According to DFT-PBEsol, YSc2N3 [P-3m1, No. 164] has a volume of 12.2 Å³ per atom.
According to WC, cubic perovskite barium titanate has a volume of 12.6 Å³ per atom. As measured, BaTiO3 (Pm-3m) has a volume of 13.14 Å³/atom (298 K, diffraction).